Simulation summary

1. barium iron tantalate in No. 123: GGA-PBEsol (remark: not the ground state) atomic volume 13.1 Å3/atom
2. cadmium oxide in No. 225, fixed CaO cell: GGA-PBEsol elastic tensor component C44 47.20 GPa, Poisson's ratio (Voigt–Reuss–Hill average) 0.341, speed of sound (longitudinal, polycrystalline) 4.721 km/s, transverse sound velocity vt of the polycrystalline aggregate 2.317 km/s, Debye characteristic temperature from elastic data 325.0 K; vs experimental value: unstrained CdO (cubic, Fm-3m): Debye temperature 415 K
3. Fe3Si in Fm-3m, -1.2% uniaxial strain along [001]: r2SCAN meta-GGA mean density of states in a window of roughly ±0.2 eV centred on EF 0.653 states/eV per atom, Fermi-surface average of vF 4.435 10⁵ m/s, spin polarization ratio near the Fermi energy -45.41 %, largest local magnetic moment (spin contribution) 2.709 μ_B; vs experimental value: unstrained Fe3Si (DO3 ordered, Fm-3m): ordered moment 1.35 μB (for Fe, polarized neutron diffraction)
4. InBN₂ in No. 164: PET-OMat-S (machine-learned potential) atomic volume 13.6 Å3/atom
5. TiGd₃O in No. 115: PBEsol+DMFT (remark: 4f levels left out) calculated band gap 0.00 eV
6. selenium dioxide in No. 4: DSH calculated lowest direct bandgap 5.497 eV
7. rock-salt tin carbide: HSE06 hybrid DFT calculated band gap 0.00 eV
8. Ti₂Nb₃Ta₂ in No. 166: rVV10 atomic volume 18.1 Å3/atom
9. BiAg₃Se₄ in No. 42: GGA-PBEsol atomic volume 27.3 Å3/atom
10. CrBrI₂ in No. 38: SevenNet-l3i5 (machine-learned potential) (remark: not the ground state; doubtful: it includes the strain energy of another functional's geometry) enthalpy of formation -0.61 eV/atom
11. Rb2CoF4 in I4/mmm, -1% uniaxial strain along [110]: GGA-PBEsol mean density of states in a window of roughly ±0.2 eV centred on EF 0.743 states/eV per atom, spin polarization ratio near the Fermi energy -100 %, largest local magnetic moment (spin contribution) 2.671 μ_B, strain-induced change in total energy 0.429 meV/atom, axial stress under uniaxial loading (tensile positive) -0.684 GPa
12. Ga₂In₂Au₇ in No. 12: PET-OMAD-S (machine-learned potential) atomic volume 19.3 Å3/atom
13. C2H3AuClN in P21/m, at 1.5 GPa: rVV10 (remark: without LO-TO splitting) ω_max(Γ) 3033 cm-1
14. C₂Cl₆Zn in No. 14, at a pressure of 2 GPa: rVV10 atomic volume 21.4 Å3/atom
15. InCuAg₂ in No. 123: r2SCAN meta-GGA ρ 9.662 g cm⁻³, average nearest-neighbor distance 2.832 Å, a 4.005 Å, cell parameter along the c axis 4.224 Å, mean Ag-site bond distance (CN = 12) 2.884 Å
16. PbB₂SnO₆ in No. 148: MACE-MPA-0 (machine-learned potential) (remark: without LO-TO splitting) ω_max(Γ) 1156 cm-1
17. Sn₂Fe₅Si in No. 65: GGA-PBEsol (remark: not the ground state) a 5.767 Å, lattice constant b 12.04 Å, cell parameter along the c axis 5.770 Å, ρ 9.028 g cm⁻³, average nearest-neighbor distance 2.471 Å
18. In₃GaAs₃Bi in No. 8: r2SCAN meta-GGA calculated band gap 0.00 eV
19. SrAg4Zn in P-6m2: r2SCAN meta-GGA calculated band gap 0.00 eV
20. Mo₂WS₂Se₄ in No. 8: GLLB-SC calculated band gap 1.58 eV
21. C₄H₁₂F₄O₂Se₂Sn₂ in No. 2: SCAN+rVV10 (remark: doubtful) effective mass of electrons 2.01 m_e
22. RbBrCl₂ in No. 166: DFT-LDA hole effective mass (harmonic mean over directions) 2.155 m_e, polycrystalline shear modulus in the Voigt-Reuss-Hill approximation 9.44 GPa, aggregate Young's modulus Y (VRH) 24.63 GPa, elastic tensor component C11 36.33 GPa, elastic tensor component C12 16.26 GPa
23. Li₂CsI₃ in No. 115: SevenNet-0 (machine-learned potential) enthalpy of formation -1.46 eV/atom
24. CaAs in P-62m, +0.5% uniaxial strain along [0001]: r2SCAN meta-GGA a 7.864 Å, cell parameter along the c axis 5.956 Å, ρ 3.592 g cm⁻³, average nearest-neighbor distance 2.775 Å, minimum first-shell distance around As 2.502 Å, maximum distance from As to its first-shell neighbors 2.561 Å; vs experimental value: unstrained CaAs (P-62m): a = 7.858, c = 5.921 Å (diffraction)